Calculated properties

| compound | symmetry | case | functional | result | expt. |
|---|---|---|---|---|---|
| ordered ZnS₀.₅Se₀.₅ | P4̄m2 | biaxially strained by -2% in the (001) plane | DFT-PBEsol | lattice constant a 3.805 Å; lattice constant c 5.621 Å; density 4.933 g/cm³; mean distance to the nearest neighbour 2.344 Å; shortest distance from S to its first shell of neighbours 2.322 Å; longest distance from S to its first shell of neighbours 2.322 Å | - |
| dibarium nitride | R3̄m | under 2 GPa pressure | DFT-r2SCAN | lattice constant a 3.918 Å; lattice constant c 22.10 Å; density 4.895 g/cm³; mean distance to the nearest neighbour 2.709 Å; shortest distance from N to its first shell of neighbours 2.709 Å; longest distance from N to its first shell of neighbours 2.709 Å | Ba2N (R-3m) at ambient pressure: a = 4.029, c = 22.425 Å (293 K) |
| wurtzite CdS | P63mc | at 2 GPa | DFT-PBEsol | lattice constant a 4.088 Å; lattice constant c 6.655 Å; density 4.981 g/cm³; mean distance to the nearest neighbour 2.500 Å; shortest distance from S to its first shell of neighbours 2.500 Å; longest distance from S to its first shell of neighbours 2.505 Å | CdS (P63mc) at ambient pressure: a = 5.83 Å; CdS (hexagonal, P63mc) at ambient pressure: density = 4.8 g/cm³ |
| ordered GeS₀.₅Te₀.₅ | R3m | biaxially strained by +1% in the (0001) plane | rev-vdW-DF2 | lattice constant a 4.044 Å; lattice constant c 20.31 Å; density 5.282 g/cm³; mean distance to the nearest neighbour 2.712 Å; shortest distance from Ge to its first shell of neighbours 2.611 Å; longest distance from Ge to its first shell of neighbours 2.997 Å | - |
| NiSiTi | F4̄3m | - | DFT-PBEsol | lattice constant a 5.515 Å; density 5.331 g/cm³; mean distance to the nearest neighbour 2.388 Å; shortest distance from Ni to its first shell of neighbours 2.388 Å; longest distance from Ni to its first shell of neighbours 2.388 Å | - |
| AlAsB₂P₂ | I4̄m2 | under uniaxial strain of +1.5% in the [001] direction | DFT-PBEsol | lattice constant a 3.426 Å; lattice constant c 15.43 Å; density 3.401 g/cm³; mean distance to the nearest neighbour 2.086 Å; shortest distance from As to its first shell of neighbours 2.101 Å; longest distance from As to its first shell of neighbours 2.101 Å | - |
| hcp magnesium | - | - | DFT-PBEsol | lattice constant a 3.169 Å; lattice constant c 5.172 Å; density 1.795 g/cm³; mean distance to the nearest neighbour 3.168 Å; shortest distance from Mg to its first shell of neighbours 3.168 Å; longest distance from Mg to its first shell of neighbours 3.169 Å | a = 3.2, c = 5.2 Å, density = 1.74 g/cm³ (cast) |
| shandite-type Ni₃S₂Sn₂ | R3̄m | under 7.5 GPa pressure | DFT-PBEsol | lattice constant a 5.268 Å; lattice constant c 12.86 Å; density 7.696 g/cm³; mean distance to the nearest neighbour 2.290 Å; shortest distance from Ni to its first shell of neighbours 2.154 Å; longest distance from Ni to its first shell of neighbours 2.154 Å | Ni3S2Sn2 (R-3m) at ambient pressure: a = 5.465, c = 13.196 Å (powder X-ray diffraction); Ni3S2Sn2 (rhombohedral, R-3m) at ambient pressure: density = 6.97 g/cm³ (calculated from X-ray cell) |
| B₂NP | I4̄2d | biaxially strained by +1% in the (110) plane | DFT-PBEsol | lattice constant a 4.120 Å; lattice constant c 8.151 Å; density 3.198 g/cm³; mean distance to the nearest neighbour 1.710 Å; shortest distance from N to its first shell of neighbours 1.636 Å; longest distance from N to its first shell of neighbours 1.646 Å | - |
| InAlN2 | R-3m | - | DFT-PBEsol | lattice constant a 3.076 Å; lattice constant c 15.27 Å; density 6.762 g/cm³; mean distance to the nearest neighbour 2.139 Å | - |
| Li2CN2 | I4/mmm | at 9 GPa | DFT-PBEsol | lattice constant a 3.400 Å; lattice constant c 8.698 Å; density 1.780 g/cm³; mean distance to the nearest neighbour 1.514 Å; shortest distance from N to its first shell of neighbours 1.225 Å; longest distance from N to its first shell of neighbours 1.225 Å | Li2CN2 (tetragonal, I4/mmm) at ambient pressure: a = 3.69, c = 8.67 Å, density = 1.51 g/cm³ |
| rock-salt AgBr | Fm-3m | - | DFT-PBEsol | lattice constant a 5.673 Å; density 6.832 g/cm³; mean distance to the nearest neighbour 2.836 Å; mean distance from Ag to its 6 nearest neighbours 2.836 Å | a = 5.77 Å (sodium chloride structure, 298 K), density = 6.474 g/cm³ (bromyrite) |
| CPbSc₃ | Pm3̄m | - | DFT-PBEsol | lattice constant a 4.509 Å; density 6.412 g/cm³; mean distance to the nearest neighbour 2.441 Å | a = 4.528 Å (cubic antiperovskite) |
| ordered Ge₀.₂₅Si₀.₇₅ | Fmm2 | - | DFT-r2SCAN | lattice constant a 3.878 Å; lattice constant b 9.441 Å; lattice constant c 9.547 Å; density 2.981 g/cm³; mean distance to the nearest neighbour 2.362 Å; shortest distance from Ge to its first shell of neighbours 2.381 Å | - |
| cuprite copper(I) oxide | - | under 20 GPa pressure | DFT-PBEsol | lattice constant a 4.070 Å; density 7.047 g/cm³; mean distance to the nearest neighbour 1.762 Å; shortest distance from O to its first shell of neighbours 1.762 Å; longest distance from O to its first shell of neighbours 1.762 Å; change in volume -11.02 % | Cu2O (cuprite, Pn-3m) at ambient pressure: a = 4.27 Å (299 K), density = 6.14 g/cm³ (298 K, specific gravity) |
| rock-salt calcium selenide | - | under 1.5 GPa pressure | DFT-PBEsol | lattice constant a 5.810 Å; density 4.032 g/cm³; mean distance to the nearest neighbour 2.905 Å; shortest distance from Se to its first shell of neighbours 2.905 Å; longest distance from Se to its first shell of neighbours 2.905 Å; change in volume -2.656 % | CaSe (Fm-3m) at ambient pressure: density = 3.8 g/cm³; CaSe (rocksalt, Fm-3m) at ambient pressure: a = 5.91 Å |